{"formula": "tetragonal SrTiO3", "sg": "I4/mcm", "expt.": "volume 11.84 Å³/atom (diffraction)", "xc": "CHGNet 0.3.0 (machine-learned potential)", "atomic volume [Å³ per atom]": 12.3}
{"formula": "ordered WHfS₃.₅Se₀.₅", "sg": "Pm", "xc": "r²SCAN+D3(BJ)", "ρ [g/cm3]": 7.087, "⟨dNN⟩ [angstrom]": 2.452, "a-axis lattice constant [angstrom]": 5.884, "lattice parameter b [angstrom]": 3.320, "unit-cell parameter c [angstrom]": 12.33, "conventional-cell β [degrees]": 90.20}
{"formula": "CdCo₇O₈", "sg": "Cm", "xc": "PBE+U", "a-axis lattice constant [angstrom]": 11.46, "lattice parameter b [angstrom]": 6.641, "unit-cell parameter c [angstrom]": 5.336, "conventional-cell β [degrees]": 90.00}
{"formula": "WGePbO₆", "sg": "P2", "case": "at 1 GPa", "xc": "DFT (PBEsol)", "maximum first-shell bond length around oxygen [angstrom]": 1.830, "volume change [%]": -10.52}
{"formula": "ordered Hf₀.₅Zr₀.₅GeO₄", "sg": "I4̄", "xc": "MACE-MPA-0 (machine-learned potential)", "atomic volume [Å³ per atom]": 10.7}
{"formula": "diamond cubic Si", "expt.": "shear modulus 65 GPa, Young's modulus 160 GPa (300 K, nominal value), Poisson's ratio 0.23 (polycrystal), Knoop hardness 1150 kgf/mm² (diamond, 300 K), longitudinal speed of sound 9.05 km/s", "xc": "PET-MAD-S 1.6 (machine-learned potential)", "VRH shear modulus G [GPa]": 56.01, "E_VRH [GPa]": 138.2, "ΔE relative to Cmcm [meV atom⁻¹]": -125.9, "VRH Poisson's ratio": 0.234, "calculated Vickers hardness (empirical relation) [GPa]": 8.457, "isotropic aggregate VP [km s⁻¹]": 8.355}
{"formula": "Lu₂S₂Se", "sg": "P3̄m1", "case": "with the lattice vectors of Sc₂S₂Se", "xc": "PBE+D3(BJ)", "⟨dNN⟩ [angstrom]": 2.515, "⟨d⟩ from the Lu site to its 4 NNs [angstrom]": 2.523}
{"formula": "BaFe₂PAs", "sg": "I4mm", "case": "+3.6% axial strain in the [110] direction", "xc": "PET-OMat-S (machine-learned potential)", "atomic volume [Å³ per atom]": 19.5}